| Compound | Space group | Case | Functional | Result | experiment |
|---|---|---|---|---|---|
| manganese aluminum oxide spinel | Fd3̄m | temperature: 100 | Boltzmann equation in r2SCAN+U | mean relative phonon linewidth at 100 K (BTE, r2SCAN+U) 0.10 % | - |
| cubic Hf₂C | Fd3̄m | - | r2SCAN | net magnetization 0.00 Bohr magnetons per atom | - |
| cubic Ho₄Ir₇Ge₆ | Im3̄m | - | r2SCAN | spectral width of the hyperbolic region 0.00 eV; chroma in the L*a*b* color space 4; lightness in CIE L*a*b* colour space 76; a* -4; b* value 0.0; minimum ħω_p over polarizations 2.54 eV | - |
| monoclinic BaHf(PO₄)₂ | C2/m | - | HSE06, of the electrons alone, at long wavelengths | double refraction 0.020; refractive index n 1.646 | - |
| AgGaTeS | Cc | (110) surface | r2SCAN+rVV10 | surface formation energy 0.46 J/m² | - |
| CeTh2S3 | P-3m1 | - | r2SCAN | formation energy per atom -2.14 eV per atom | - |
| Zr3AlN | Cmcm | - | r2SCAN | clean-limit λL (r2SCAN, SOC-corrected where applicable) 62 nm; ξ0 (clean limit, r2SCAN + any SOC correction) 1670 nm; r2SCAN λ⟨ω²⟩ with spin-orbit correction where applied 302 meV²; logarithmic average phonon frequency ω_log in r2SCAN, including any spin-orbit correction 22.7 meV; Bc(0 K) 2 mT | - |
| rhombohedral Gd₃GaO₆ | R3̄ | temperature: 300, mass of: Ga, mass: 114.8 | Boltzmann equation in r2SCAN, with Ga's mass set to 114.8 | mean fractional linewidth ⟨Γ/ω⟩ at room temperature from the phonon BTE (r2SCAN, one element assigned a different mass) 2.90 %; relative coherence contribution to the lattice thermal conductivity at room temperature (BTE, r2SCAN, one element's mass changed) 9.00 %; r2SCAN BTE 4ph share of heat-carrying phonon scattering at room temperature with mass substitution on one element 4.0 %; mean free path Λ50 at which the normalized cumulative κ_lat reaches 0.5 (r²SCAN BTE, one element's mass modified, T = 300 K) 60.5 nm | - |
| rhombohedral HgZnS₂ | R3m | temperature: 300 | Boltzmann equation in the hybrid HSE06+D3 | average κL at room temperature (HSE06, BTE) 2.91 W/m-K; lattice thermal conductivity along the least conductive direction at room temperature (BTE, HSE06) 2.03 W/m-K; κL,max/κL,min at room temperature (HSE06, BTE) 1.65; average phonon broadening relative to mode frequency at room temperature from the BTE with the HSE06 hybrid functional 3.05 %; coherence (tunnelling) conductivity normalised to total κL at room temperature (HSE06 + BTE) 3.23 % | - |
| tetragonal Cu₂BeSiS₄ | I4̄2m | - | r2SCAN | mean atomic volume 16.6 Å3/atom | - |
| orthorhombic La₂CuInS₅ | Pnma | - | Boltzmann equation in the hybrid HSE06 | coherence (tunnelling) conductivity normalised to total κL at room temperature (HSE06 + BTE) 26.94 %; κL,max/κL,min at room temperature (HSE06, BTE) 2.08; lattice thermal conductivity along the least conductive direction at room temperature (BTE, HSE06) 0.76 W/m-K; average phonon broadening relative to mode frequency at room temperature from the BTE with the HSE06 hybrid functional 5.09 %; κl,avg (HSE06, T = 300 K) 1.11 W/m-K | - |
| hexagonal MoSn₂ | P6₂22 | - | r2SCAN | formation energy per atom 0.06 eV per atom | - |
| orthorhombic Cd₃Te₂S | Cmc2₁ | - | r2SCAN+rVV10 | bulk modulus B 48 GPa | - |
| cubic iron disilicide (FeSi₂) | Fm3̄m | - | r2SCAN | mass per unit volume 4.82 g/cm3; energy relative to competing phases 206 meV atom⁻¹; N(EF) 0.76 per eV per atom | FeSi2 (β, Cmce): density 4.93 g/cm³ (300 K) |
| cubic stannous tungstate | - | - | r2SCAN | formation energy per atom -2.00 eV per atom | SnWO4 (phase not stated): formation enthalpy -1163 kJ/mol (298 K) |
| rhombohedral Sc₂GeTe₄ | R3̄m | - | a learned potential, harmonic, on a structure that the potential relaxed and DFT didn't | minimum optical mode frequency at Γ from a machine-learning force field (MLFF, imaginary modes negative) 45 cm⁻¹; MLIP highest zone-center phonon frequency without the non-analytical correction 257 cm⁻¹; lowest vibrational wavenumber among modes that double the unit cell (machine-learned force field, negative when imaginary) 15 cm⁻¹; MLIP minimum phonon frequency ω_min (negative if imaginary, otherwise 0) 0 cm⁻¹; MLIP maximum phonon frequency 259 cm⁻¹; MLIP-predicted mean phonon wavenumber 122 cm⁻¹ | - |
| B2 FeCo | Pm3̄m | - | r2SCAN+rVV10 | mean atomic volume 11.3 Å3/atom | volume 11.66 Å³/atom (diffraction) |
| tetragonal Li₂SrAg₂ | I4/mmm | - | r2SCAN | transport spin polarisation Pt (negative for minority spin) 0.00 %; minimum plasma frequency over all directions 4.29 eV; ħω_p (largest principal component) 6.43 eV; product of bulk resistivity and electron mean free path 15.2 10⁻¹⁶ Ω m²; resistivity times electron mean free path along the axis where the product is smallest 10.0 10⁻¹⁶ Ω m²; ρλ along the worst axis 20.6 10⁻¹⁶ Ω m² | - |
| zinc-blende cadmium sulphide | - | - | phonons at Γ and the response to a field (r2SCAN+rVV10) | static permittivity entered in the AMSET transport calculation 8.9; effective polar-mode energy Epo 37 meV | - |
| D019 Fe3Ge | P63/mmc | - | r2SCAN | shear modulus 57 GPa; Young's modulus 151 GPa | - |
| orthorhombic antimony sulfide (Sb₂S₃) | Pnma | - | r2SCAN with independent particles and HSE06's gap, at long wavelengths | static birefringence Δn (IPA) 0.541; index of refraction n(λ → ∞) at the independent-particle level 3.57 | size of the birefringence 0.22 (stibnite, single crystal, at 656 nm, difference of two measured principal indices), refractive index 4.46 (stibnite, at 589.3 nm, 293 K) |
| Sc3InN2 | P63/mmc | - | r2SCAN | mass per unit volume 5.08 g/cm3; energy relative to competing phases 6 meV atom⁻¹; energy of cohesion 5.65 eV per atom; N(EF) 0.34 per eV per atom | - |
| orthorhombic Nb₂CuSi₂ | Immm | - | r2SCAN | formation energy per atom -0.55 eV per atom | - |
| SrY2S4 | Pnma | - | r2SCAN | net magnetization 0.00 Bohr magnetons per atom | - |